According to r2SCAN+D3(BJ), Ca3PBi (Pmm2, orthorhombic) has a volume per atom of 35 Å³/atom.
Experimentally, LiAg2In (Fm-3m) has a volume of 17.72 Å³/atom (diffraction). According to GGA-PBEsol, Heusler LiAg2In (Fm-3m, cubic) has a volume per atom of 17 Å³/atom.
As measured, unstrained NiSi2 (Fm-3m) has a volume of 13.17 Å³/atom (diffraction). According to r²SCAN, fluorite-type NiSi2 (uniaxial strain ∥ [001]: -1%) has a volume per atom of 13 Å³/atom.
In experiments on NaIO2F2 (Cmcm), the volume is 15.43 Å³/atom (293 K, diffraction). At the GGA-PBEsol level, NaIO2F2 (Cmcm, orthorhombic) shows a volume per atom of 16 Å³/atom.
At the PET-OMat-S (machine-learned potential) level, RuNi7Si4 (P-3m1) shows a volume per atom of 11 Å³/atom.
At the GGA-PBE level, In2GaSb3 (C222, orthorhombic) shows a volume per atom of 34 Å³/atom.
At the GGA-PBE level, Si2GeSn (R3m, rhombohedral) shows a volume per atom of 25 Å³/atom.
According to GGA-PBE, Zn4SSe3 (P4/mmm, tetragonal) has a volume per atom of 19 Å³/atom.
At the PET-MAD-S 1.6 (machine-learned potential) level, Pt2GeSi (Pm) (at 4 GPa) shows a volume per atom of 15 Å³/atom.
According to PET-OMat-S (machine-learned potential), Pt4Au3 (R3m, rhombohedral) (uniaxial strain ∥ [0001]: +3%) has a volume per atom of 17 Å³/atom.
According to GGA-PBEsol, YNb (Pm-3m, cubic) has a volume per atom of 22 Å³/atom.
At the PBE+D3(BJ) level, AlIn3N2As2 (Pm, monoclinic) shows a volume per atom of 19 Å³/atom.